Computed values

We ran DFT-r2SCAN on the (001) surface of cotunnite-type barium dibromide (film 19.7 angstroms in thickness) and found that its electron affinity (EA) is 1.59 eV.
We ran DFT (LDA) on a 2D sheet of GeBiInTe$_{4}$ (at an in-plane biaxial strain of +1%) (remark: doubtful) and found that its ionisation energy is 5.25 eV.
When GeSi$_{2}$ (Imm2) is calculated with DFT-r2SCAN, the average volume per atom is 20.9 Å3/atom.
We ran SevenNet-l3i5 (machine-learned potential) on Hf$_{2}$TeSO$_{10}$ (Pmc2$_{1}$) and found that its highest Γ-point phonon frequency of the simulation cell is 1052 cm⁻¹.
We ran DFT-PBE on CsRbSnI$_{6}$ (F-43m) and found that its computed widest gap in the density of states around E$_{F}$ is 2.255 eV and its computed E$_{LUMO}$ − E$_{HOMO}$ is 0.000 eV.
We ran DFT-PBEsol on ordered Sn$_{0.5}$Si$_{0.5}$C (P3m1) and found that its a-axis length is 3.320 Å and its c is 16.41 Å.
We ran MACE-MPA-0 (machine-learned potential) on ordered TlGaSe$_{0.25}$S$_{0.25}$Te$_{1.5}$ (Amm2) and found that its heat of formation is -0.44 eV atom⁻¹.
When AgInCl4 (P-1, triclinic) is calculated with PET-OMat-S+D3(BJ) (machine-learned potential), the average volume per atom is 25.1 Å3/atom.
We ran DFT-r2SCAN on AgInI$_{4}$ (P2/m) and found that its harmonic mean of the directional hole effective masses is 0.862 m₀.
We ran rVV10 on MnAlO$_{2}$Cl$_{2}$ (Pmm2) and found that its DOS near E$_{F}$ (about ±0.4 eV) is 0.237 states/eV per atom, its spin polarization near E$_{F}$ is 94.60 %, its highest Γ-point phonon frequency of the simulation cell is 693.8 cm⁻¹ and its max. atomic spin moment m$_{s}$ is 3.196 μB.
When a (110) film of InSb (about 9 Å thick) is calculated with DFT-PBE, the ionisation energy is 4.60 eV.
When the (010) surface of magnesium germanium diarsenide (Pna2$_{1}$) (film 4.2 angstroms in thickness) is calculated with PBEsol+D3, the ionisation energy is 5.42 eV.
We ran revTPSS on Li4Sr3PbN4 (I-42m, tetragonal) (remark: doubtful: it includes the strain energy of another functional's geometry) and found that its heat of formation is -0.36 eV atom⁻¹.
We ran DFT (LDA) on SnGeSi4 (C2221) (remark: doubtful: it relaxed to a cell whose proportions differ from the given one's by over 8%) and found that its heat of formation is 0.07 eV atom⁻¹.
As measured, bulk Sb2Se3 (Pnma) has a band gap of 1.2 eV (300 K). When a 2D sheet of antimony(III) selenide (Pnma) (thickness of 4 layers) is calculated with HSE06@PBE, the computed band gap is 1.23 eV.
We ran DFT-PBEsol on rutile MoO2 (P42/mnm) (remark: doubtful) and found that its DOS near E$_{F}$ (about ±0.2 eV) is 0.492 states/eV per atom and its spin polarization near E$_{F}$ is 30.62 %.
We ran DFT-r2SCAN on Sr2HfTiO6 (I4/m) (remark: doubtful) and found that its m$_{e}$* is 0.82 m₀.
When Ge substituting for Sb in ordered NaMgSb$_{0.5}$As$_{0.5}$ (Pmma) (on 1 of 4 sublattice sites) is calculated with DFT-r2SCAN (remark: doubtful: it includes the strain energy of another functional's geometry), the energy of substitution is 1.77 eV.
Experiment gives Li2Se (Fm-3m) a volume of 18.05 Å³/atom (diffraction). When antifluorite dilithium selenide is calculated with PBE+D3, the average volume per atom is 17.0 Å3/atom.
We ran DFT-r2SCAN on ordered Sn$_{0.5}$Si$_{2}$Ge$_{0.5}$C$_{2}$ (Cm) and found that its DOS near E$_{F}$ (about ±0.4 eV) is 0.091 states/eV per atom.
When the (110) surface of Ru2ZnGe (P4/mmm) (6.3 Å film) is calculated with SevenNet-l3i5 (machine-learned potential), the γ$_{surf}$ is 1.67 J/m².
We ran vdW-DF2 on Ge substituting for N (next to 3 Al and 1 Sc) in ordered Sc$_{0.5}$Al$_{0.5}$N (P3m1) (on 1 of 18 sublattice sites) and found that its computed widest gap in the density of states around E$_{F}$ is 1.283 eV and its computed E$_{LUMO}$ − E$_{HOMO}$ is 0.417 eV.
We ran DFT-PBEsol on a neutral Ir vacancy in LaIr$_{3}$Ge$_{2}$ (P6/mmm) (36-atom supercell, referenced to the pure elements) and found that its E$_{form}$ is 1.46 eV.
When a neutral Al vacancy (next to 7 Al, 3 Mo and 2 Ta) in TaMo$_{2}$CuAl$_{7}$ (Cm) (supercell size: 33 atoms) is calculated with DFT-PBEsol, the mean outward displacement of first-shell atoms from the defect site is -0.044 Å and the largest host-atom relaxation distance is 0.179 Å.
When ordered Ba$_{0.5}$Sr$_{0.5}$Hf$_{0.5}$Zr$_{0.5}$O$_{3}$ (Pmmm) is calculated with DFT-PBE (remark: doubtful: the cell and its end members may not have kept one structure), the excess enthalpy over a mechanical mixture of P4/mmm Ba$_{2}$HfZrO$_{6}$ and P4/mmm Sr$_{2}$HfZrO$_{6}$ is 1.702 meV per atom.
We ran PBE0@PBE on the (010) surface of In2GaPAs2 (Cm) (6.2 Å film) and found that its computed band gap is 1.70 eV.
When a neutral Cl vacancy in cesium nickel trichloride (P6$_{3}$/mmc) (supercell size: 30 atoms) is calculated with DFT-PBEsol, the total magnetization of the cell is 11 μB and the max. atomic spin moment m$_{s}$ is 1.414 μB.
When TiVMo$_{6}$N$_{8}$ (P-3m1) is calculated with MACE-MPA-0 (machine-learned potential), the shear modulus (VRH average) is 172.7 GPa, the isotropic Young's modulus in the Voigt–Reuss–Hill (VRH) scheme is 449.8 GPa and the highest Γ-point phonon frequency of the simulation cell is 608.1 cm⁻¹.
When the (110) surface of AgSn$_{2}$ (I4/mmm) (film 9.1 angstroms in thickness) is calculated with DFT-PBEsol, the workfunction is 4.31 eV.
We ran DFT-PBE on the (110) surface of zircon-type BTaO$_{4}$ (film 13.2 angstroms in thickness) and found that its electron affinity (EA) is 4.61 eV.
We ran DFT (LDA) on ordered VS$_{1.5}$Se$_{0.5}$ (P3m1) and found that its DOS near E$_{F}$ (about ±0.4 eV) is 0.644 states/eV per atom, its spin polarization near E$_{F}$ is -7.65 % and its max. atomic spin moment m$_{s}$ is 0.698 μB.
We ran PET-OMAD-S (machine-learned potential) on the (110) surface of LiAgCl$_{2}$ (P4/mmm) (film 5.3 angstroms in thickness) and found that its γ$_{surf}$ is 0.13 J/m².